Computed values

At the r²SCAN level, SrCu₂Se₂ in Pnma shows an average volume per atom of 20.4 A^3/atom.
At the r²SCAN level, NaTlO₂ in R3̄m shows an average volume per atom of 13.4 A^3/atom.
At the r²SCAN+rVV10 level, CuSbI in R3̄m shows an average volume per atom of 29.6 A^3/atom.
At the r²SCAN level, MgCuGa in Imma shows an average volume per atom of 15.3 A^3/atom.
Experimentally, SrMgP2O7 (P21/c) has a volume of 12.72 Å³/atom (293 K, diffraction). According to r²SCAN+rVV10, strontium magnesium diphosphate in P1̄ has an average volume per atom of 11.8 A^3/atom.
According to r²SCAN, CaPb₂ in I4₁/amd has an average volume per atom of 29.8 A^3/atom.
According to r²SCAN, LuPt₃B in P4mm has an average volume per atom of 15.5 A^3/atom.
According to r²SCAN, ThHf₂Sb in Cmcm has an average volume per atom of 25.9 A^3/atom.
At the r²SCAN level, YBiO₂Br₂ in P2₁/m shows an average volume per atom of 21.6 A^3/atom.
According to r²SCAN, Sr₂BiGaO₆ in R3̄ has an average volume per atom of 13.0 A^3/atom.
According to r²SCAN, MgZn₇C₄O₁₆ in Pm has an average volume per atom of 9.3 A^3/atom.
At the r²SCAN level, Rb₂SrCl₄ in C2 shows an average volume per atom of 30.7 A^3/atom.